Computed values

Crystal	Space group	Theory	Highest mode slope [cm-1/GPa]	Highest mode Gruneisen parameter	Least Gruneisen parameter of modes from 50 cm-1	Bulk modulus [GPa]	experiment
BiNi2BP2O10	P21/m, monoclinic	r2SCAN+U	3.9	0.40	-0.1	121	-
Ruddlesden-Popper Sr2CoO4	-	r2SCAN+U	9.3	2.02	0.64	118	-
MgBeSe2	I-42d	r2SCAN	10.2	1.28	-0.8	62	-
Hf2ON2	I4/mmm, tetragonal	r2SCAN	8.2	1.72	-3.67	167	-
orthorhombic CoSe2	-	r2SCAN	4.9	1.95	0.6	99	-
CuCrS2	R3m, rhombohedral	r2SCAN	5.6	1.36	1.24	99	-
RuGa2	Fddd, orthorhombic	r2SCAN	2.6	1.56	1.22	176	-
double perovskite Sr2YSbO6	-	r2SCAN	6.5	1.27	0.3	145	-
BiCo2F9	C2, monoclinic	r2SCAN+U	1.6	0.05	-0.7	19	-
beta-MgMoO4	-	r2SCAN	5.8	0.54	-3.6	92	-
L10 NiPt	-	r2SCAN	2.7	2.68	2.64	232	-
Cs2SnF6	P-3m1, trigonal	r2SCAN	5.8	0.26	-0.26	25	-
SrIr2As2	I4/mmm, tetragonal	r2SCAN	2.8	0.96	0.69	92	-
B19 VPt	Pmma	r2SCAN	2.5	2.19	1.8	221	-
LaCr2Al20	Fd-3m, cubic	r2SCAN	7.2	1.57	0.6	90	-
1T-ZrS2	P-3m1, trigonal	r2SCAN+rVV10	2.6	0.24	0.24	29	bulk modulus 32.7 GPa (powder, synchrotron XRD without pressure medium)
Hf2ZrN	Cmmm	r2SCAN	4.8	1.10	0.49	143	-
CuIn2PS2	I-4m2	r2SCAN	5.5	1.18	-1.5	71	-
AgZnPS4	I-4, tetragonal	r2SCAN	6.7	0.51	-0.1	40	-
Na3Sr3GaP4	P63mc, hexagonal	r2SCAN+rVV10	7.1	0.97	0.5	42	-
AgCd2AlO4	I-42m, tetragonal	r2SCAN	8.6	1.31	-3.6	108	-
B20 CoSi	P213, cubic	r2SCAN	3.0	1.68	1.23	246	bulk modulus 207 GPa
Ti6O	P-31m, trigonal	r2SCAN	5.6	1.59	0.6	142	-
AgCu2PSe4	I-42m, tetragonal	r2SCAN	6.8	1.22	0.2	65	-